Calculated properties

According to HSE06, claudetite II (As<sub>2</sub>O<sub>3</sub>) has a calculated least direct gap of 4.74 eV. Experimentally, As2O3 (P21/c) has a band gap of 4.0 eV (monoclinic).
According to r2SCANh, H<sub>2</sub>InRb (space group Cmcm) has a calculated least direct gap of 1.64 eV and a density of 3.54 g/cm³.
According to r2SCAN+rVV10, CuHgO<sub>2</sub> (space group P2<sub>1</sub>/c) has a calculated least direct gap of 0.74 eV.
At the HSE06 level, KAlH4 (space group I41/a) shows a calculated least direct gap of 6.13 eV.
At the HSE06 level, MgO<sub>6</sub>Sb<sub>2</sub> (space group P-31m) shows a calculated least direct gap of 4.31 eV. Measurements on MgO6Sb2 (P42/mnm) find an optical gap of 4.3 eV (powder, optical).
According to r2SCAN, Cs<sub>2</sub>Fe<sub>2</sub>K<sub>4</sub>O<sub>5</sub> (space group C2/m) has a calculated least direct gap of 2.28 eV.
At the HSEsol level, InAlSnCl6 (space group Pna2_1, #33) shows a calculated least direct gap of 4.53 eV, a density of 2.56 g/cm³ and an energy above competing phases of 36 meV/atom.
According to r2SCANh, BLaS<sub>3</sub> (space group P2<sub>1</sub>) has a calculated least direct gap of 3.22 eV and a density of 3.84 g/cm³. In the lab, BLaS3 (Pna21) shows a band gap of 2.9 eV (powder, diffuse reflectance).
According to r2SCAN, C<sub>2</sub>NaO<sub>6</sub>Y (space group P-42m) has a calculated least direct gap of 5.46 eV.
According to HSE06, Cl<sub>2</sub>O<sub>2</sub>Rb<sub>2</sub>Th (space group I4/mmm) has a calculated least direct gap of 5.03 eV, a density of 4.72 g/cm³ and an energy above competing phases of 261 meV/atom.
At the r2SCAN level, KLuS<sub>2</sub> (space group P6<sub>3</sub>/mmc) shows a calculated least direct gap of 3.53 eV.
According to HSE06, Cl<sub>2</sub>Se<sub>2</sub>Ta (space group P-1) has a calculated least direct gap of 1.71 eV.
According to r2SCAN+D4, F<sub>5</sub>HOP<sub>2</sub> (space group P2<sub>1</sub>/m) has a calculated least direct gap of 6.49 eV.
At the HSE06 level, H<sub>5</sub>LiPdSr<sub>2</sub> (space group P4/mmm) shows a calculated least direct gap of 1.78 eV, a density of 4.14 g/cm³ and an energy above competing phases of 142 meV/atom.
At the HSEsol level, Rb2Be3TeSe3 (space group Cc) shows a calculated least direct gap of 3.51 eV, a calculated band gap with spin-orbit coupling of 3.29 eV, a density of 4.35 g/cm³ and an energy above competing phases of 27 meV/atom.
According to PBE0, BaF<sub>8</sub>Lu<sub>2</sub> (space group C2/m) has a calculated least direct gap of 10.30 eV, a density of 7.04 g/cm³ and an energy above competing phases of -15 meV/atom.
According to r2SCAN+rVV10, CsFeS<sub>3</sub>Sn (space group Fmmm) has a calculated least direct gap of 0.59 eV.
According to PBE, NaGd2CrS5 (space group Cmcm) has a calculated least direct gap of 0.64 eV.
According to HSE06, NaNbS2 (space group P63/mmc) has a calculated least direct gap of 1.72 eV.
At the PBE+U level, Mg<sub>3</sub>Ni<sub>4</sub>O<sub>8</sub> (space group R-3m) shows a calculated least direct gap of 1.46 eV.
According to HSE06, Ag<sub>5</sub>BiS<sub>4</sub> (space group Cmc2<sub>1</sub>) has a calculated least direct gap of 1.32 eV.
According to HSE06, K<sub>2</sub>LiO<sub>4</sub>V (space group C2/m) has a calculated least direct gap of 5.70 eV.
According to rev-vdW-DF2, S5O4 (space group P1) has a calculated least direct gap of 1.02 eV.
According to HSE06, AuCsO (space group Cmcm) has a calculated least direct gap of 2.46 eV.